Computed values

At the PBEsol level, substitutional Cu on the Zn site (Cu_Zn) in ordered Mg₀.₅Zn₀.₅TlF₃ (Fm3̄m, cubic) (1/4 substitution) shows a calculated widest DOS gap near the Fermi level EF of 3.433 eV and a calculated E_gap (HOMO-LUMO) of 0.000 eV.

At the HSE06 level, a neutral Sr vacancy in Sr3GeO5 (P-43m) (36-atom cell) shows a calculated widest DOS gap near the Fermi level EF of 2.062 eV, a calculated E_gap (HOMO-LUMO) of 1.798 eV, a total magnetization of the cell of 2 μB and a maximum atom-resolved spin moment of 0.923 μB.

At the r2SCAN level, substitutional Ca on the Mg site (Ca_Mg) in MgAuCuO₄ (Imma, orthorhombic) (1/4 substitution) shows a calculated widest DOS gap near the Fermi level EF of 0.368 eV and a calculated E_gap (HOMO-LUMO) of 0.257 eV.

At the HSE06 level, substitutional Nb on the In site (Nb_In) in tetragonal AgInS₂ (1/10 substitution) shows a calculated widest DOS gap near the Fermi level EF of 0.806 eV, a calculated E_gap (HOMO-LUMO) of 0.497 eV, a total magnetization of the cell of 2 μB and a maximum atom-resolved spin moment of 1.237 μB. As measured, undoped AgInS2 (I-42d) has a band gap of 1.86 eV (300 K, polarized electroreflectance).

At the HSE06 level, a neutral Cd vacancy (V_Cd) in MgCdZnS₃ (Cm, monoclinic) (36 atoms per supercell) shows a calculated widest DOS gap near the Fermi level EF of 2.503 eV, a total magnetization of the cell of 2 μB and a maximum atom-resolved spin moment of 0.484 μB.

According to HSE06, a neutral Cd vacancy (V_Cd) in BeCdSSe (P3m1, trigonal) (36 atoms per supercell) (remark: doubtful: the k-mesh, or the interpolation on it, may be too coarse) has a calculated widest DOS gap near the Fermi level EF of 1.961 eV.

At the HSE06 level, MgCd5Te6 (P-4m2) shows a calculated widest DOS gap near the Fermi level EF of 1.745 eV and a calculated E_gap (HOMO-LUMO) of 1.745 eV.

At the PBEsol+D3(BJ) level, substitutional Ge on the N site (Ge_N) in chalcopyrite-type CuPN₂ (1/16 substitution) shows a calculated widest DOS gap near the Fermi level EF of 0.611 eV and a calculated E_gap (HOMO-LUMO) of 0.000 eV.

At the DD-RSH-CAM level, substitutional Ag on the Cd site (Ag_Cd) in orthorhombic Cd₂SnO₄ (1/8 substitution) shows a calculated widest DOS gap near the Fermi level EF of 3.161 eV, a calculated E_gap (HOMO-LUMO) of 3.161 eV, a total magnetization of the cell of 1 μB and a maximum atom-resolved spin moment of 0.543 μB.

At the PBE0 level, Cu substituting for Ga in orthorhombic LaGaO3 (Pnma) (1 in 8) (remark: doubtful) shows a calculated widest DOS gap near the Fermi level EF of 3.345 eV. In experiments on undoped LaGaO3 (Pnma), the band gap is 4.4 eV.

At the HISS level, Y₂CS (R3̄m, rhombohedral) shows a calculated widest DOS gap near the Fermi level EF of 0.734 eV and a calculated E_gap (HOMO-LUMO) of 0.734 eV.

At the PBEsol level, substitutional O on the N site (O_N) (site 1 of 3) in SrMg₂CrN₄ (Pmn2₁, orthorhombic) (1/16 substitution) (remark: doubtful) shows a calculated widest DOS gap near the Fermi level EF of 1.496 eV.

According to WC, substitutional S on the O site (S_O) in 3R-CuInO₂ (3.12% S doping) has a calculated widest DOS gap near the Fermi level EF of 0.318 eV and a calculated E_gap (HOMO-LUMO) of 0.318 eV.

At the HSE06 level, a neutral Ga-on-Te antisite in ZnInGaSe3Te (P1) (35-atom cell) (remark: doubtful) shows a calculated widest DOS gap near the Fermi level EF of 0.793 eV.

At the rev-vdW-DF2 level, ordered In₀.₅Ga₀.₅S (P6₃mc, hexagonal) shows a calculated widest DOS gap near the Fermi level EF of 0.868 eV and a calculated E_gap (HOMO-LUMO) of 0.868 eV.

At the HSE06 level, substitutional Te on the As site (Te_As) in ordered BeSiP₁.₅As₀.₅ (C2, monoclinic) (1/6 substitution) shows a calculated widest DOS gap near the Fermi level EF of 1.509 eV and a calculated E_gap (HOMO-LUMO) of 0.000 eV.